With PET-OMAD-S (machine-learned potential), we obtain for AlB5N6 in Cm an average volume per atom of 6.6 Å3/atom. With DFT (LDA), we obtain for vanadium molybdenum chloride (VMoCl$_4$) in P2/m a calculated VBM–CBM gap of 0.00 eV. Calculations on CSi2O6 in C222 with DFT-r2SCAN (remark: doubtful) yield a directionally averaged hole effective mass (harmonic mean) of 2.422 m0. With DFT-PBEsol, we obtain for L12 Cu$_3$Ag (+2% (001) biaxial strain, out-of-plane dimension fixed) a calculated VBM–CBM gap of 0.00 eV. With PET-OMat-S (machine-learned potential), we obtain for CsCl-type TaMo (remark: without LO-TO splitting) a maximum zone-center phonon frequency (no LO-TO splitting) of 221 cm-1. Calculations on manganese cobalt nickel boride (MnCoNi$_2$B$_4$) in Pm with SevenNet-l3i5 (machine-learned potential) (remark: without LO-TO splitting) yield a maximum zone-center phonon frequency (no LO-TO splitting) of 716 cm-1. With rev-vdW-DF2, we obtain for SnMgSTe in R3m (-1% isotropic strain within the (0001) plane) an energy difference ΔE with respect to the unstrained lattice of 1.400 meV atom⁻¹ and an average in-plane stress (tensile positive) of -0.867 GPa. With DFT-PBEsol, we obtain for Sn2PbSi in R3m a formation energy from the elements of 0.24 eV per atom. With DFT-r2SCAN, we obtain for Y3Sc4N7 in Cm (-3% biaxial strain in the (001) plane) a calculated VBM–CBM gap of 0.25 eV. Calculations on gold aluminum oxide (AuAlO$_2$) in R-3m with DFT-PBE (remark: without LO-TO splitting) yield a maximum zone-center phonon frequency (no LO-TO splitting) of 675 cm-1. Calculations on elpasolite Rb$_2$KInF$_6$ with HSE06@PBE yield a calculated VBM–CBM gap of 7.51 eV. With SCAN, we obtain for Au5Cu3Sn8 in P2/m (+2% uniaxial strain along [001]) an electronic density of states near the Fermi level (within about 0.4 eV) of 0.327 states/eV per atom. Calculations on magnesium zinc selenide (MgZn$_2$Se$_3$) in P3m1 with MACE-MPA-0+D3(BJ) (machine-learned potential) yield a bulk modulus B$_0$ of 59 GPa. With DFT-r2SCAN, we obtain for bismuth ruthenium iron oxide (Bi$_2$RuFeO$_6$) in Pmm2 (remark: doubtful: it includes the strain energy of another functional's geometry) a formation energy from the elements of -1.18 eV per atom. With DFT (LDA), we obtain for rhenium boride (Re$_3$B) in Cmcm (external pressure of 20 GPa) an electronic density of states near the Fermi level (within about 0.2 eV) of 0.534 states/eV per atom. Calculations on LiSbS$_3$ in R3c with PET-MAD-S 1.6 (machine-learned potential) yield an arithmetic mean of the Voigt and Reuss shear moduli of 27.18 GPa, a polycrystalline Young's modulus (Hill) of 69.18 GPa, an elastic stiffness coefficient c$_{11}$ of 81.02 GPa, an elastic stiffness coefficient c$_{12}$ of 27.97 GPa, an elastic stiffness coefficient c$_{13}$ of 36.71 GPa and an elastic stiffness coefficient c$_{33}$ of 95.09 GPa. With MACE-MPA-0 (machine-learned potential), we obtain for potassium scandium oxide (KScO$_2$) in R-3m (+0.8% isotropic strain within the (0001) plane) a lowest zone-center optical phonon frequency (negative if imaginary) of 113.4 cm-1. Calculations on Hf$_3$Si$_3$N$_8$ in R3 with DFT-PBEsol yield a formation energy from the elements of -1.29 eV per atom. With DFT-PBEsol, we obtain for Co3Ni2Si10 in R-3m (-4.5% biaxial strain in the (11-20) plane, other dimensions held) an electronic density of states near the Fermi level (within about 0.4 eV) of 0.187 states/eV per atom. With SevenNet-l3i5+D3(BJ) (machine-learned potential), we obtain for In$_4$Te$_2$SeS in P3m1 (remark: without LO-TO splitting) a maximum zone-center phonon frequency (no LO-TO splitting) of 231 cm-1. Calculations on Ti2Ru4RhAl3 in P4mm with LAK (remark: doubtful: it includes the strain energy of another functional's geometry) yield a formation energy from the elements of -0.89 eV per atom. Experimentally, unstrained WS2 (P63/mmc) has a volume of 17.68 Å³/atom (diffraction). With GFN1-xTB (tight binding), we obtain for WS2 in P63/mmc (-2.4% uniaxial strain along [11-20]) an average volume per atom of 16.8 Å3/atom. When LaSb (Fm-3m) is measured, the volume is 34.17 Å³/atom (diffraction). Calculations on B1 lanthanum antimonide with PET-MAD-S 1.6 (machine-learned potential) yield an average volume per atom of 35.1 Å3/atom. Calculations on ZnIn$_2$S$_4$ (zinc indium sulfide) in Fd-3m (+0.8% [111] uniaxial strain) with DFT (LDA) yield an energy difference ΔE with respect to the unstrained lattice of 0.428 meV atom⁻¹ and a uniaxial stress (tension positive) of 0.916 GPa.